crystal, symmetry, system, method, remark, theoretical energy band gap [eV], measured
CaMnN2, P63/mmc, ISPIN = 1, DFT-PBE, -, 0.00, -
ZnSe, P63mc, in the ZnS lattice, GW (G0W0 from PBE), -, 2.97, "unstrained ZnSe (wurtzite, P63mc): band gap 2.8 eV (0 K, direct)"
ordered W0.5Mo0.5S2, -, freestanding sheet, GLLB-SC, -, 2.53, -
Sc5AlN6, P31m, -, DFT-PBEsol, -, 0.69, -
GaAs, P63mc, in the InAs lattice, PBEsol0, -, 0.51, unstrained GaAs (phase not stated): band gap 1.4 eV (cesiated surface)
LiNbO2, P63/mmc, -2.4% strain applied along the [0001] axis, DFT-PBE, -, 1.54, -
Sn4Se5S3, Cm, -, DFT-PBE, -, 0.41, -
Mn3FeCo12, P4/mmm, -, DFT (LDA), -, 0.00, -
SiGe3O8, C2, +3% uniaxial strain along [100], PBE0, -, 6.44, -
perovskite TiFeO3, Pnma, -, DFT-PBEsol, -, 0.00, -
Zn2PH, P-6m2, at 6 GPa, PBEsol+SOC, -, 0.00, -
CsRbAl2BrCl5, Imm2, in the CsRbTl2BrCl5 lattice, HSE06@PBE, -, 3.20, -
WMoS2Se2, P-6m2, "+1% uniaxial strain along [1-100], other dimensions held", B3LYP, -, 1.28, "WMoS2Se2 (alloy, P63/mmc): optical gap 1.74 eV (nanostructure, UV-Vis absorbance)"
2H-WS2, P63/mmc, under 0.5 GPa pressure, HSE06@PBE, -, 1.43, WS2 (P63/mmc) at ambient pressure: band gap 1.3 eV (approximate)
MgCo6Ge6, P6/mmm, +2.4% strain applied along the [11-20] axis, DFT (r2SCAN), -, 0.00, -
rutile GeO2, P42/mnm, -, hybrid DFT (HSE06), -, 3.53, band gap 4.68 eV (rutile)
PbBi2SnO6, R32, under 7.5 GPa pressure, PBE0@PBE, -, 2.08, -
YCoS3, Pm-3m, -, WC+SOC, -, 0.00, -
TaW2MoS8, P-6m2, (0001)-plane biaxial strain: +0.5%, r2SCAN+rVV10, -, 0.00, -
W2N, P-31m, "(0001) plane strained biaxially by +2%, remaining dimensions unchanged", optB88-vdW, -, 0.00, -
WPBr, -, freestanding sheet, hybrid DFT (HSE06), -, 1.03, -
SnSiO4, C2221, on the lattice of GeSiO4, DFT (r2SCAN), -, 3.57, -
ordered ZnS0.5Se0.5, R-3m, -, PBE+D3(BJ), -, 0.00, -
ordered Nb0.5Ta0.5B, P4/mmm, in the NbTaC2 lattice, DFT-PBE, -, 0.00, -
Mg3Hf2O7, Cmc21, +3% biaxial strain in the (001) plane, PBE0@PBE, -, 6.29, -
Hf2TiO6, I4/mmm, under 12 GPa pressure, vdW-DF-C09, -, 1.57, -
ordered SnS1.25Se0.75, Cm, "(001) plane strained biaxially by -2.4%, remaining dimensions unchanged", HSE06@PBE, -, 0.98, "unstrained SnS1.25Se0.75 (alloy, P-3m1): optical gap 1.71 eV (300 K, piezoreflectance)"
CdO, P63/mmc, -, TPSS, -, 0.00, "CdO (Fm-3m): optical gap 2.1 eV (mostly optical values, may exceed electronic gap)"
ZnAl2P2I2, C2, "(001) plane strained biaxially by +2%, remaining dimensions unchanged", DFT-PBE, -, 1.09, -
CdHgZn2S4, P3m1, -1% biaxial strain in the (0001) plane, hybrid DFT (HSE06), -, 1.66, -
Mo2SSe3, P-6m2, -1.5% biaxial strain in the (0001) plane, GFN1-xTB (tight binding), doubtful: it relaxed to a cell whose proportions differ from the given one's by over 8%, 0.52, -
Cu4SnP10, R3m, -, PBE+D3, -, 0.22, -